Calculated properties

According to r2SCAN, Ca$_{2}$Pt$_{3}$AlGe$_{4}$ (P$\bar{4}$m2) has a lattice parameter a of 4.154 Å and a unit cell dimension c of 10.87 Å.
At the HSE06 level, KC (I4$_{1}$/acd) shows a lattice parameter a of 7.623 Å and a unit cell dimension c of 14.56 Å. In experiments on it, a = 7.594, c = 14.664 Å (298 K, powder X-ray diffraction).
At the r2SCAN level, SrCu$_{2}$SnSb$_{2}$ (P$\bar{3}$m1) shows a lattice parameter a of 4.471 Å and a unit cell dimension c of 8.605 Å.
According to PBEsol, B2 TiRu (Pm-3m) has a lattice parameter a of 3.046 Å. Experimentally, it has a = 3.067 Å (B2).
At the r2SCAN level, Al at the Sn position (Al$_{\mathrm{Sn}}$) (site 1 of 2) in SnGe$_{5}$ (P3m1) (1 in 8) shows a lattice parameter a of 4.088 Å, a unit cell dimension c of 20.33 Å, an average of the 4 shortest interatomic distances from the doping site of 2.458 Å and a volume change per atom of -1.306 %.
According to r2SCAN, TaMoCN (P$\bar{3}$m1) has a lattice parameter a of 2.936 Å and a unit cell dimension c of 11.53 Å.
At the r2SCAN level, ordered Ta$_{2}$W$_{2.5}$Mo$_{0.5}$ (P4/mmm) shows a lattice parameter a of 3.209 Å and a unit cell dimension c of 16.08 Å.
At the r2SCAN level, S at the P position (S$_{\mathrm{P}}$) in CdSnPAs (P1) (1 in 10) shows a lattice parameter a of 6.038 Å, a b-axis lattice constant of 6.051 Å, a unit cell dimension c of 7.300 Å, an average of the 4 shortest interatomic distances from the doping site of 2.644 Å and a volume change per atom of 0.844 %.
At the r2SCAN level, zinc-blende BeSe (F$\bar{4}$3m) shows a lattice parameter a of 5.163 Å. Measurements on it find a = 5.14 Å (cF8).
At the r2SCAN level, Sc$_{3}$MnAl$_{3}$Si$_{2}$ (P$\bar{6}$2m) (remark: not the ground state) shows a lattice parameter a of 6.602 Å, a unit cell dimension c of 4.042 Å, a mass density of 3.558 g/cc, an average distance from each atom to its closest neighbor of 2.639 Å and a min. internuclear distance of 2.563 Å.
According to r2SCAN, LaZnAl (Pnma) has a lattice parameter a of 7.772 Å, a b-axis lattice constant of 4.682 Å, a unit cell dimension c of 7.596 Å, a mass density of 5.557 g/cc, an average distance from each atom to its closest neighbor of 2.815 Å and a min. internuclear distance of 2.647 Å.
At the r2SCAN level, S substituting for P (site 4 of 6) in GaAl2P3 (Pm) (1 in 12) shows a lattice parameter a of 6.693 Å, a b-axis lattice constant of 3.881 Å, a unit cell dimension c of 9.436 Å, an average of the 4 shortest interatomic distances from the doping site of 2.454 Å and a volume change per atom of -0.196 %.
According to r2SCAN, Ba$_{2}$Au$_{4}$AgSi$_{3}$ (P$\bar{4}$m2) has a lattice parameter a of 4.594 Å and a unit cell dimension c of 10.41 Å.
According to r2SCAN, Mg at the Si position (Mg$_{\mathrm{Si}}$) in hexagonal YSi$_{2}$ (1 in 16) has a lattice parameter a of 4.120 Å, a unit cell dimension c of 3.978 Å, an average of the 3 shortest interatomic distances from the doping site of 2.474 Å and a volume change per atom of 1.863 %.
At the r2SCAN level, Pb$_{4}$SnS$_{2}$Se$_{3}$ (Cm) shows a lattice parameter a of 7.428 Å, a b-axis lattice constant of 4.288 Å, a unit cell dimension c of 17.68 Å, a mass density of 7.436 g/cc, an average distance from each atom to its closest neighbor of 3.007 Å and a β (conventional cell) of 98.05 °.
According to r2SCAN, Cu at the Pd position (Cu$_{\mathrm{Pd}}$) in Mg$_{2}$YPd (Cmcm) (1 in 6) has a lattice parameter a of 4.198 Å, a b-axis lattice constant of 10.15 Å, a unit cell dimension c of 8.228 Å, an average of the 9 shortest interatomic distances from the doping site of 2.838 Å and a volume change per atom of -0.278 %.
According to r2SCAN, Al at the Ge position (Al$_{\mathrm{Ge}}$) in LaZn$_{2}$GaGe (Cmme) (1 in 6) has a lattice parameter a of 6.057 Å, a b-axis lattice constant of 6.098 Å, a unit cell dimension c of 10.57 Å, an average of the 5 shortest interatomic distances from the doping site of 2.543 Å and a volume change per atom of 0.213 %.
According to r2SCAN, Sb at the Bi position (Sb$_{\mathrm{Bi}}$) in Pt$_{5}$InBi (P4/mmm) (1 in 4) has a lattice parameter a of 4.027 Å, a unit cell dimension c of 7.769 Å, an average of the 8 shortest interatomic distances from the doping site of 2.730 Å and a volume change per atom of -0.974 %.
According to r2SCAN, NbRh$_{2}$Zn (I4/mmm) has a lattice parameter a of 4.083 Å, a unit cell dimension c of 6.987 Å, a mass density of 10.38 g/cc, an average distance from each atom to its closest neighbor of 2.687 Å and a min. internuclear distance of 2.687 Å.
According to r2SCAN, Al at the Sn position (Al$_{\mathrm{Sn}}$) in ordered Sn$_{0.5}$Si$_{0.5}$C (R3m) (1 in 7) has a lattice parameter a of 3.283 Å, a unit cell dimension c of 17.18 Å, an average of the 3 shortest interatomic distances from the doping site of 1.965 Å and a volume change per atom of -2.191 %.
At the PBEsol level, Ni substituting for Co (next to 8 Co and 4 Pd) in Co5Pd3 (I4/mmm) (20% Ni) shows a lattice parameter a of 5.148 Å, a unit cell dimension c of 7.350 Å, an average of the 12 shortest interatomic distances from the doping site of 2.582 Å and a volume change per atom of -0.035 %.
At the r2SCAN level, Nb3MoAl2C2 (P3m1) shows a lattice parameter a of 3.091 Å and a unit cell dimension c of 13.76 Å.
According to r2SCAN, Hf$_{5}$MnRh$_{4}$ (P4/mmm) has a lattice parameter a of 3.214 Å, a unit cell dimension c of 16.31 Å, a mass density of 13.39 g/cc, an average distance from each atom to its closest neighbor of 2.777 Å and a min. internuclear distance of 2.731 Å.
According to r2SCAN, Fe at the Ni position (Fe$_{\mathrm{Ni}}$) in La$_{2}$NiPtO$_{6}$ (C2/m) (1 in 4) (remark: not the ground state) has a lattice parameter a of 9.731 Å, a b-axis lattice constant of 5.523 Å, a unit cell dimension c of 5.668 Å, an average of the 6 shortest interatomic distances from the doping site of 2.020 Å and a volume change per atom of 0.500 %.
According to r2SCAN, InAl3P2As2 (P-4m2) has a lattice parameter a of 4.014 Å and a unit cell dimension c of 11.37 Å.
At the PBEsol level, β-CsBiS2 (P21/c) shows a lattice parameter a of 7.849 Å, a b-axis lattice constant of 9.364 Å and a unit cell dimension c of 7.330 Å.
According to r2SCAN, Ga$_{2}$Te$_{5}$ (I4/m) has a lattice parameter a of 8.147 Å and a unit cell dimension c of 6.921 Å. In the lab, it shows a = 7.913, c = 6.848 Å (tetragonal).
According to r2SCAN, In substituting for Sb in Hf2Ti2BiSb (I4mm) (1 in 5) has a lattice parameter a of 3.975 Å, a unit cell dimension c of 15.76 Å, an average of the 9 shortest interatomic distances from the doping site of 2.875 Å and a volume change per atom of 0.106 %.
At the r2SCAN level, Sn at the In position (Sn$_{\mathrm{In}}$) in Sc$_{10}$In$_{3}$Te$_{3}$ (P$\bar{6}$2m) (1 in 6) shows a lattice parameter a of 8.448 Å, a unit cell dimension c of 5.993 Å, an average of the 11 shortest interatomic distances from the doping site of 3.141 Å and a volume change per atom of -0.107 %.
At the HSE06 level, Br6 K2 Rb1 Sb1 (R3, no. 146) shows a lattice parameter a of 8.166 Å and a unit cell dimension c of 21.25 Å.
According to r2SCAN, Mn on a lattice site (Mn$_{\mathrm{Ti}}$) in Ti (Fm$\bar{3}$m) (1 in 27) has a lattice parameter a of 4.107 Å, an average of the 12 shortest interatomic distances from the doping site of 2.911 Å and a volume change per atom of -0.445 %.
At the r2SCAN level, In at the Al position (In$_{\mathrm{Al}}$) (next to 1 C and 3 N) in Al$_{6}$C$_{3}$N$_{2}$ (R$\bar{3}$m) (1 in 18) shows a lattice parameter a of 3.277 Å, a unit cell dimension c of 40.65 Å, an average of the 4 shortest interatomic distances from the doping site of 2.202 Å and a volume change per atom of 2.262 %.